compound & symmetry & system & theory & volume [Å³/atom] & measured \\
\hline
CoPdSi2 & P4mm & - & MACE-MPA-0 (machine-learned potential) & 12.7 & - \\
arsenic trifluoride (AsF$_{3}$) & Fm-3m & - & PET-OMAD-S (machine-learned potential) & 9.7 & - \\
CsGeF$_{3}$ & R3c & - & LAK & 21.0 & - \\
Mg$_{2}$PtGaO$_{6}$ & R3 & - & SevenNet-l3i5 (machine-learned potential) & 10.6 & - \\
antimonyl iodide (SbOI) & P4/nmm & - & HSE06+D3 & 23.3 & - \\
scandium monotelluride (ScTe) & P6$_{3}$/mmc & -1% biaxial strain parallel to (0001) & DFT-LDA & 23.4 & unstrained ScTe (P63/mmc): volume = 24.71 Å³/atom (293 K, diffraction) \\
LiTiRhSn & F-43m & - & DFT-LDA & 14.7 & - \\
MoCo2CuAl4 & R-3m & - & rSCAN & 12.7 & - \\